{"compound": "cubic K3MoF6", "space_group": "#225", "method": "LDA", "net magnetization [μB per atom]": 0.3}
{"compound": "K2Au2I3Br3", "space_group": "Fmm2", "method": "HSE", "calculated Eg^dir [eV]": 0.910}
{"compound": "In5GaSe6", "system": "freestanding sheet, +2.4% biaxial strain in its plane", "method": "LDA", "remark": "doubtful", "electron affinity (EA) [eV]": 4.8}
{"compound": "orthorhombic ZrRuCo5Ge6", "space_group": "#35", "system": "+1.5% biaxial strain in the (010) plane", "method": "GGA-PBEsol", "calculated band gap Eg [eV]": 0.0}
{"compound": "TaSi2", "space_group": "I4/mmm", "system": "on the lattice of WSi2", "method": "optB88-vdW", "density of states N(E) averaged over approximately EF ± 0.2 eV [states/eV per atom]": 0.275}
{"compound": "In2Te3", "system": "freestanding sheet", "method": "r²SCAN", "density of states N(E) averaged over approximately EF ± 0.2 eV [states/eV per atom]": 0.256}
{"compound": "trigonal Sn2S2SeTe", "space_group": "#156", "system": "+2% biaxial strain in the (0001) plane, other dimensions held", "method": "r²SCAN+rVV10", "density of states N(E) averaged over approximately EF ± 0.2 eV [states/eV per atom]": 0.214}
{"compound": "triclinic Cu2ZnSnSTe3", "space_group": "#1", "system": "-3.6% uniaxial strain along [001], other dimensions held", "method": "GGA-PBEsol", "average nearest-neighbor distance ⟨dNN⟩ [angstrom]": 2.383, "distance from copper to the closest atom in its first coordination shell [angstrom]": 2.227, "maximum first-shell bond length around copper [angstrom]": 2.558}
{"compound": "trigonal CdZnS2", "space_group": "#156", "method": "GGA-PBEsol", "remark": "doubtful", "mean long-wavelength refractive index": 2.497}
{"compound": "monoclinic YScBN3", "space_group": "#12", "method": "GGA-PBE", "cell volume per atom [A^3/atom]": 11}
{"compound": "Ge4SSeTe2", "space_group": "Pmm2", "method": "PET-MAD-S 1.6 (machine-learned potential)", "ΔHf [eV per atom]": -0.1}
{"compound": "HfZrGe2O8", "space_group": "C222", "method": "GGA-PBE", "remark": "doubtful", "hole effective mass mh* harmonically averaged over directions [m_e]": 4.806}
{"compound": "SiGe3", "space_group": "P3m1", "system": "+2% biaxial strain in the (0001) plane", "method": "GGA-PBE", "calculated band gap Eg [eV]": 0.0}
{"compound": "hexagonal WMoTe4", "space_group": "#187", "system": "-2.25% biaxial strain in the (0001) plane", "method": "LDA", "hole effective mass mh* harmonically averaged over directions [m_e]": 0.574}
{"compound": "PtSSe", "space_group": "P3m1", "system": "P3m1 order with 40% unlike pairs", "method": "r²SCAN", "density of states N(E) averaged over approximately EF ± 0.4 eV [states/eV per atom]": 0.160}
{"compound": "monoclinic Ta3NiSi4", "space_group": "#6", "method": "PET-OMat-S (machine-learned potential)", "remark": "without LO-TO splitting", "highest-frequency Γ mode without LO–TO splitting [1/cm]": 455}
{"compound": "tetragonal GeSi4C5", "space_group": "#119", "system": "+2.4% biaxial strain in the (001) plane, other dimensions held", "method": "LDA", "strain-induced change in total energy [meV atom⁻¹]": 18.69, "mean biaxial stress (tension positive) [GPa]": 11.49}
{"compound": "monoclinic CoNiSi4", "space_group": "#12", "method": "GFN1-xTB (tight binding)", "cell volume per atom [A^3/atom]": 14}
{"compound": "cubic InP", "space_group": "#216", "system": "-3% biaxial strain in the (001) plane", "measured": "InP (F-43m): highest zone-centre phonon = 304 cm⁻¹ (at room temperature, by Raman scattering, on a single crystal)", "method": "GFN1-xTB (tight binding)", "remark": "without LO-TO splitting", "highest-frequency Γ mode without LO–TO splitting [1/cm]": 350}
{"compound": "orthorhombic MgZn2Te3", "space_group": "#44", "system": "+3% biaxial strain in the (001) plane", "method": "r²SCAN", "electron effective mass [m_e]": 0.14}
{"compound": "c-BP", "system": "-1.5% uniaxial strain along [111]", "measured": "unstrained BP (F-43m): band gap = 2.0 eV (300 K)", "method": "GW (G0W0@PBE)", "calculated band gap Eg [eV]": 1.8}
{"compound": "CSi3", "space_group": "P-4m2", "method": "GFN1-xTB (tight binding)", "remark": "without LO-TO splitting", "highest-frequency Γ mode without LO–TO splitting [1/cm]": 526}
{"compound": "orthorhombic CsInCl2", "space_group": "#63", "system": "+3% shear strain between [100] and [001]", "method": "HSE06@PBE", "calculated band gap Eg [eV]": 2.7}
{"compound": "hexagonal Hf3Al3C5", "space_group": "#194", "system": "+1% biaxial strain in the (0001) plane, other dimensions held", "method": "GGA-PBEsol", "average nearest-neighbor distance ⟨dNN⟩ [angstrom]": 2.135, "distance from carbon to the closest atom in its first coordination shell [angstrom]": 1.929, "maximum first-shell bond length around carbon [angstrom]": 2.351}